crystal & space group & system & method & remark & result & observed \\
\hline
KLiH2Te2 & Pm & -1.6% uniaxial strain along [001] & PBE & - & mean electron effective mass 0.54 electron masses & - \\
Fe3PdPt3 & R3, rhombohedral & - & EAM (force field) & - & volume 13.1 Å³ per atom & - \\
Nb2RuN3 & I4/mmm, tetragonal & - & MACE-MPA-0 (machine-learned potential) & doubtful: it relaxed to a cell whose proportions differ from the given one's by over 8% & volume 10.7 Å³ per atom & - \\
GePb3C4 & R3m & - & optB88-vdW & - & volume 17.6 Å³ per atom & - \\
HfBi2NiO6 & R3, rhombohedral & - & PBEsol & - & net magnetic moment 0.20 μB per atom & - \\
hexagonal diamond silicon & - & biaxially strained by -0.75% in the (0001) plane & MACE-MPA-0 (machine-learned potential) & - & volume 20.3 Å³ per atom & unstrained Si (Fd-3m): volume 20.02 Å³/atom (298 K, diffraction) \\
RhRu & P-6m2, hexagonal & - & LDA & - & theoretical band gap 0.00 eV & - \\
W2MoV3Si3 & I4mm & - & PET-MAD-S 1.6 (machine-learned potential) & - & volume 13.9 Å³ per atom & - \\
rock-salt ScN & Fm-3m & -1.6% uniaxial strain along [110] & SevenNet-l3i5 (machine-learned potential) & - & volume 11.4 Å³ per atom & unstrained ScN (Fm-3m): volume 11.39 Å³/atom (diffraction) \\
Li3AlH6 (lithium aluminum hexahydride) & R-3, rhombohedral & under uniaxial strain of +2% in the [0001] direction & AM05 & - & hole mass (harmonic mean over directions) 0.988 m_e & - \\
C2SiN4 & Cc & +0.75% shear strain between [010] and [001] & PBE & doubtful & hole mass (harmonic mean over directions) 1.123 m_e & - \\
PtCoRuSi6 & Imm2, orthorhombic & - & PBE & - & lattice constant a 3.877 Å; density 6.572 g/cm³; mean distance to the nearest neighbour 2.360 Å & - \\
ordered CsAuBr2.5Cl0.5 & Fmm2, orthorhombic & - & PBE & - & formation energy -1.01 eV per atom & - \\
NbScBa2O6 & P4/mmm, tetragonal & - & r2SCAN & doubtful & hole mass (harmonic mean over directions) 1.702 m_e & - \\
Cu2CoSnS4 & Fmm2 & +1% biaxial strain in the (001) plane & PBEsol & - & net magnetic moment 0.00 μB per atom & - \\
WLa2S6 & R-3, rhombohedral & - & RPBE & doubtful & density of states within about 0.2 eV of the Fermi level 0.117 states/eV per atom & - \\
ordered Sn0.5Ge0.5C7 & P-4m2, tetragonal & biaxially strained by +0.5% in the (001) plane & HSE06 & - & theoretical band gap 2.79 eV & - \\
Co11MnTb2P7 & Pm, monoclinic & - & PBE & - & lattice constant a 9.020 Å; lattice constant b 3.586 Å; lattice constant c 9.028 Å; β of the conventional cell 120.0 ° & - \\
SrFePbBi & I4/mmm & - & MACE-MPA-0 (machine-learned potential) & not the ground state & formation energy -0.04 eV per atom & - \\
ScAgCaN2 & R3m, rhombohedral & - & PBE & - & theoretical band gap 0.00 eV & - \\
SiGa & Fm-3m, cubic & - & LDA & - & volume 16.7 Å³ per atom & - \\
Ga2InSc3N6 & Cm, monoclinic & - & r²SCAN+rVV10 & - & mean electron effective mass 0.49 electron masses & - \\
M'-yttrium tantalate & P2/c, monoclinic & -2.25% biaxial (001) strain at constant perpendicular cell length & HSE06@PBE & - & theoretical band gap 5.98 eV & YTaO4 (P2/c): optical gap 5.1 eV (at an unstated temperature, from absorption and luminescence, on a powder) \\
AlGa2N3 & P3m1, trigonal & under uniaxial strain of +0.8% in the [0001] direction & PBEsol & - & lattice constant a 3.148 Å; lattice constant c 7.780 Å; density 5.185 g/cm³; mean distance to the nearest neighbour 1.922 Å; shortest distance from Ga to its first shell of neighbours 1.939 Å; longest distance from Ga to its first shell of neighbours 1.967 Å & - \\